First-principles data

tetragonal silver tetrafluoroaurate in No. 140
functional: DFT-HSE06
volume: 16 Å³/atom
experiment: volume 15.12 Å³/atom (diffraction)

monoclinic Ba$_{2}$Rb$_{2}$O$_{3}$ in No. 12
functional: GW (G0W0 from HSE06)
calculated band gap: 2.9 eV

monoclinic FePb$_{3}$As$_{8}$O$_{24}$ in No. 10
functional: r²SCAN+U
volume: 12 Å³/atom

monoclinic PdNiPbF$_{6}$ in No. 4
functional: r²SCAN+U
net moment: 0.0 μB/atom

Sc3Co2Al4 in P-6
functional: DFT-r2SCAN
lead of parallel spins with both orders on one structure: -17.3 meV per magnetic atom
change of the lead of parallel spins for each 1% more volume: -0.72 meV per magnetic atom
size of the moments with parallel spins over that in the opposed order: 0.87
excess volume of parallel spins over the opposed order: -0.15 %

monoclinic Pd$_{3}$Li$_{2}$O$_{7}$ in No. 12
functional: DFT-r2SCAN
calculated band gap: 1.4 eV

monoclinic Ba$_{2}$CsI$_{5}$ in No. 14
functional: r²SCAN+rVV10
energy of formation: -2.0 eV/atom

tetragonal PdMn$_{2}$Sr$_{2}$Sb$_{4}$ in No. 99
functional: DFT-r2SCAN
energy above competing phases: 22 meV/atom

trigonal BiCaNaI$_{6}$ in No. 149
functional: vdW-DF-cx
volume: 40 Å³/atom

Sm5Ru2 in C2/c
functional: DFT-PBE
remark: 4f levels left out
calculated band gap: 0.0 eV

rhombohedral AuBiSe$_{2}$ in No. 166
functional: r²SCAN+rVV10
energy of formation: -0.1 eV/atom

hexagonal CsSO$_{3}$ in No. 186
functional: DFT-PBE
volume: 23 Å³/atom
experiment: volume 20.19 Å³/atom (diffraction)

trigonal TiFeS$_{2}$ in No. 164
functional: r²SCAN+rVV10
density: 4.71 g/cm³
energy above competing phases: 93 meV/atom
cohesive energy: 5.09 eV/atom
states at Fermi level: 0.63 per eV per atom

rhombohedral PtCuKCl$_{6}$ in No. 146
functional: r²SCAN+rVV10
net moment: 0.0 μB/atom

trigonal Gd$_{3}$NaN$_{2}$F$_{4}$ in No. 164
functional: DFT-PBE
energy of formation: -2.6 eV/atom

orthorhombic Au$_{4}$K$_{2}$S$_{3}$ in No. 59
functional: DFT-r2SCAN
density: 7.34 g/cm³
energy above competing phases: 26 meV/atom
cohesive energy: 3.31 eV/atom

RbMnCrTe2 in I-4m2
functional: r²SCAN+rVV10
volume: 29 Å³/atom

monoclinic magnesium perchlorate in No. 12
functional: DFT-r2SCAN
density: 2.43 g/cm³
energy above competing phases: 86 meV/atom
cohesive energy: 2.98 eV/atom
experiment: Mg(ClO4)2 (P21/c): density 2.6 g/cm³ (298 K)

rhombohedral Zn$_{2}$Ni$_{15}$Lu$_{2}$ in No. 166
functional: DFT-r2SCAN
calculated band gap: 0.0 eV

orthorhombic CuNa$_{2}$BP$_{2}$ in No. 72
functional: r²SCAN+rVV10
calculated band gap: 0.6 eV

orthorhombic ZnLiTeCl in No. 29
functional: r²SCAN+D4
energy of formation: -1.2 eV/atom

hexagonal Ta$_{3}$SI$_{7}$ in No. 186
functional: r²SCAN+rVV10
density: 7.24 g/cm³
energy above competing phases: -10 meV/atom
cohesive energy: 4.14 eV/atom

YPdAuGe2 in I-4m2
functional: DFT-r2SCAN
energy of formation: -0.7 eV/atom

beta-magnesium silver antimonide in No. 129
functional: r²SCAN+rVV10
volume: 22 Å³/atom
experiment: MgAgSb (I-4c2): volume 22.27 Å³/atom (diffraction)